First-principles data

At the DFT (PBEsol) level, Ga2 Ti1 (P6/mmm, No. 191) shows a mean atomic volume of 15 Å^3/atom. At the PET-OMAD-S (machine-learned potential) level, rock salt TaC (Fm3̄m, No. 225) (+0.8% biaxial strain in the (001) plane) shows a mean atomic volume of 11 Å^3/atom. Experimentally, unstrained TaC (Fm-3m) has a volume of 11.04 Å³/atom (diffraction). At the PW91 level, CaC2-I (I4/mmm) (-1.5% uniaxial strain along [110]) shows a mean atomic volume of 16 Å^3/atom. When unstrained CaC2 (P-1) is measured, the volume is 16.32 Å³/atom (diffraction). According to rev-vdW-DF2, rock salt YS (Fm3̄m, No. 225) has a mean atomic volume of 21 Å^3/atom. As measured, it has a volume of 20.65 Å³/atom (diffraction).